How well do first-principles methods describe MoO(PO4) (P4/n)?

Density
- calculated, r²SCAN+U: 4.18 g/cm³
- calculated, r²SCAN+rVV10: 4.32 g/cm³
- calculated, r2SCAN: 4.18 g/cm³
- calculated, PBEsol: 4.236 g/cm³
- calculated, r²SCAN+U+rVV10: 4.32 g/cm³
- lab: 4.06 g/cm³ (single crystal, directly measured density)
- lab: 4.19 g/cm³ (single crystal, X-ray density, X-ray diffraction)

Lattice constant c
- calculated, PBEsol: 4.192 Å
- calculated, r2SCAN: 4.233 Å
- lab: 4.293 Å
- lab: 4.3 Å (tetragonal, single crystal, single-crystal x-ray diffraction)

Curie-Weiss temperature
- calculated, r²SCAN+U+rVV10: 8.2 K
- lab: -6 K (give or take 1, along c, from the magnetic susceptibility, on a single crystal)

Lattice constant a
- calculated, PBEsol: 6.221 Å
- calculated, r2SCAN: 6.207 Å
- lab: 6.177 Å
- lab: 6.204 Å (tetragonal, single crystal, single-crystal x-ray diffraction)